Computed values

[GFN1-xTB (tight binding)] Cd1 Ga2 O4 (R3m, No. 160): lowest zone-center optical phonon frequency (negative if imaginary) = 23.93 cm-1
[PBEsol] ordered AgMnAs0.5Sb0.5 (P4mm, No. 99), same cell size and shape as Cu2Mn2AsSb: density of states within about 0.2 eV of the Fermi energy = 0.388 states/eV per atom, spin polarization P close to the Fermi level = 7.08 %, maximum site-projected spin moment = 3.144 Bohr magnetons
[PBEsol] Mg4 O7 Zn3 (R-3m, No. 166): hole conductivity effective mass (directional harmonic mean) = 1.232 m0
[PET-OMat-S (machine-learned potential)] Au1 Li2 Mg3 (P-3m1, No. 164), -0.75% (10-10) biaxial strain: mean atomic volume = 18 A^3/atom
[PBEsol] Hg2SeTe (R3m), +3% biaxial strain in the (10-10) plane: strain-induced change in total energy = 10.61 meV/atom, mean biaxial stress (tension positive) = 1.817 GPa
[HSE06@PBE] ordered HfS0.5Se1.5, atomically thin sheet: computed Eg^dir = 1.380 eV
[PBE+D4] cinnabar-type CdTe: mean atomic volume = 30 A^3/atom; vs measured: CdTe (F-43m): volume 34.01 Å³/atom (diffraction)
[MACE-MPA-0 (machine-learned potential)] MgZnGe2O6 (R3), +1% biaxial strain in the (0001) plane: strain-induced change in total energy = 2.572 meV/atom, mean biaxial stress (tension positive) = 3.985 GPa
[MACE-MPA-0+D3(BJ) (machine-learned potential)] ordered W0.75Mo0.25S1.75Se0.25 (P3m1, No. 156), [1-100] axis strained uniaxially by -1.5%: strain-induced change in total energy = 3.166 meV/atom, uniaxial stress (+ tensile, − compressive) = -3.760 GPa
[r2SCAN] Au3TaS2Te2 (Cmm2), -2.4% biaxial strain in the (010) plane, other dimensions held: mean nearest-neighbour distance = 2.476 Å, smallest first-neighbour distance of tellurium = 2.659 Å, longest Te bond length in the first coordination shell = 2.753 Å
[SevenNet-0 (machine-learned potential)] Al1 Ru8 W3 (R3m, No. 160): mean atomic volume = 15 A^3/atom
[SCAN] C3 Si5 (Cm, No. 8): computed band-gap energy = 0.0 eV